| crystal | symmetry | case | observed | theory | result |
|---|---|---|---|---|---|
| Rb2K2AuBr2Cl | P2/m | - | - | r2SCAN | heat of formation -1.65 eV per atom |
| N-Nb2O5 | C2/m | -1.5% biaxial strain in the (100) plane | unstrained Nb2O5 (C2/c): volume = 11.91 Å³/atom (diffraction) | PET-OMAD-S (machine-learned potential) | mean atomic volume 13.9 A^3/atom |
| Al5PAs3Sb | Imm2 | - | - | PET-OMAD-S (machine-learned potential) | mean atomic volume 23.5 A^3/atom |
| intermetallic Nb7Pt | I4/mmm | - | - | SOGGA11 | average DOS within approximately ±0.2 eV of the Fermi level 0.826 states/eV per atom |
| Ag6CdAl | P4/mmm | - | - | LDA | average DOS within approximately ±0.2 eV of the Fermi level 0.297 states/eV per atom |
| intermetallic TaPt4Al5 | P4/mmm | - | - | PBEsol | average DOS within approximately ±0.2 eV of the Fermi level 0.432 states/eV per atom |
| lithium scandium manganese selenide Li2ScMnSe4 | P2/m | - | - | r2SCAN | cell parameter a 6.539 angstrom; b-axis lattice constant 3.806 angstrom; lattice parameter c 6.709 angstrom; ρ 4.514 g cm⁻³; average nearest-neighbor distance 2.659 angstrom; angle β between the conventional lattice vectors a and c 108.8 degrees |
| intermetallic Ti8CoPd3 | P4/mmm | +1% biaxial strain in the (110) plane | - | r2SCAN | net magnetic moment μ 0.05 μB per atom |